Simulation summary

With MACE-MPA-0 (machine-learned potential), we obtain for A-type Lu2O3 (P-3m1, no. 164) an average volume per atom of 12.7 Å³ per atom. In the lab, Lu2O3 (I213) shows a volume of 13.94 Å³/atom (diffraction).